Simulation summary

trigonal ZrNbC<sub>2</sub> (space group No. 164) by r2SCAN meta-GGA -> volume 12.1 Å³ per atom
orthorhombic Nb<sub>5</sub>VCoCu (space group No. 25) by r2SCAN meta-GGA -> volume 15.7 Å³ per atom
orthorhombic La<sub>2</sub>YBiO<sub>4</sub>Te<sub>2</sub> (space group No. 38), -3% uniaxial strain along [010] by r2SCAN meta-GGA -> volume 20.8 Å³ per atom
tetragonal La<sub>2</sub>Ni<sub>3</sub>MnSn<sub>4</sub> (space group No. 115) by PET-OMat-S (machine-learned potential) (remark: not the ground state) -> volume 21.2 Å³ per atom
monoclinic Ni<sub>4</sub>AuIn (space group No. 12), at 5 GPa by CHGNet 0.3.0 (machine-learned potential) -> volume 13.2 Å³ per atom
CSe2 (space group P-3m1) by r²SCAN+rVV10 -> volume 16.8 Å³ per atom
cubic TiCo<sub>2</sub>Ga (space group No. 225) by AM05 -> volume 11.8 Å³ per atom [experiment: volume 12.47 Å³/atom (diffraction)]
tetragonal Ca<sub>2</sub>HfTiO<sub>6</sub> (space group No. 127) by optB88-vdW -> volume 12.2 Å³ per atom